## L12 Au3Pd
LDA results
calculated energy gap: 0.00 eV

## Li2CaGeO4 (I-42m), (001) biaxial strain, ε = +4.5%
GW (G0W0 from PBE) results
calculated energy gap: 6.27 eV

## half-Heusler LiCdAs (F-43m)
PBEsol results
calculated energy gap: 0.00 eV

## BaCu2Se2 (I4/mmm), (001) biaxial strain, ε = -1.5%
HSEsol results
calculated energy gap: 1.27 eV
lab value: unstrained BaCu2Se2 (Pnma): band gap 1.63 eV (diffuse reflectance)

## ordered Ga0.5Al0.5N (R3m), (0001) biaxial strain, ε = -1.6%
r2SCAN results
calculated energy gap: 3.30 eV

## scheelite SrWO4 (I41/a)
PBEsol results
calculated energy gap: 4.34 eV

## ordered Sn0.25Si0.75 (Fmm2), (001) biaxial strain, ε = +0.5%
optB88-vdW results
calculated energy gap: 0.16 eV

## zinc-blende ZnS, (001) biaxial strain, ε = +2%
PBEsol+D3 results
calculated energy gap: 2.26 eV
lab value: unstrained ZnS (sphalerite, F-43m): band gap 3.6 eV

## AlBP2 (P3m1)
GW (G0W0 from PBE) results
calculated energy gap: 1.11 eV

## tetragonal PtS, (001) biaxial strain, ε = -1%
AM05 results
calculated energy gap: 0.28 eV
lab value: unstrained PtS (P42/mmc): optical gap 0.8 eV (298 K)

## rock-salt NaH, at a pressure of 12 GPa
PBE0@PBE results
calculated energy gap: 6.18 eV

## NbRh3 (Pm-3m)
SCAN results
calculated energy gap: 0.00 eV

## zinc-blende GaAs (F-43m), -3% biaxial strain in the (001) plane
GW (G0W0 from PBE) results
calculated energy gap: 1.46 eV
lab value: unstrained GaAs (zincblende, F-43m): band gap 1.43 eV

## NbP2 (C2/m)
optB88-vdW results
calculated energy gap: 0.00 eV

## BeCdSSe (P3m1)
PBE0@PBE results
calculated energy gap: 2.68 eV

## CaCN2 (R-3m), constrained to the CdCN2 lattice
LDA results
calculated energy gap: 3.57 eV

## cassiterite (SnO2), (001) biaxial strain, ε = -2%
PBE0 results
calculated energy gap: 3.70 eV
lab value: unstrained SnO2 (P42/mnm): band gap 3.6 eV (300 K, optical)

## LiCu2P2 (I4/mmm)
LDA results
calculated energy gap: 0.00 eV

## AuSn3 (Pm-3m), constrained to the AuCu3 lattice
PBE results
calculated energy gap: 0.00 eV

## β-SiC, -2.4% [110] uniaxial strain, lateral dimensions fixed
PBE0 results
calculated energy gap: 2.96 eV
lab value: unstrained SiC (3C, F-43m): band gap 2.36 eV (approximate)

## ScInGaN3 (P3m1)
GW (G0W0 from PBEsol) results
calculated energy gap: 2.56 eV

## dolomite CaMgC2O6
LDA results
calculated energy gap: 4.96 eV

## zinc-blende InP (F-43m), +1.5% biaxial strain in the (001) plane, other dimensions held
GW (G0W0 from LDA) results
calculated energy gap: 1.01 eV
lab value: unstrained InP (sphalerite, F-43m): band gap 1.35 eV (at Γ)

## TaW3 (Pm-3m)
r2SCAN results
calculated energy gap: 0.00 eV

## AgAlS2 (P3m1)
PBE results
calculated energy gap: 1.72 eV
lab value: AgAlS2 (chalcopyrite, I-42d): band gap 3.13 eV

## wurtzite ZnO (P63mc), under biaxial strain of +3.6% in the (0001) plane, other dimensions fixed
SCAN results
calculated energy gap: 1.09 eV
lab value: unstrained ZnO (P63mc): band gap 3.3 eV (298 K)

## LiScO2 (I41/amd)
SCAN results
calculated energy gap: 4.50 eV

## Pt5InP (P4/mmm)
PBEsol results
calculated energy gap: 0.00 eV

## CuCd (P4/mmm)
PBEsol results
calculated energy gap: 0.00 eV

## Hf3ZrN4 (P4/mmm)
HSE06 results
calculated energy gap: 0.00 eV

## AgCu2In (P-6m2)
PBE results
calculated energy gap: 0.00 eV

## ScAl2N3 (I-4m2)
LDA results
calculated energy gap: 2.36 eV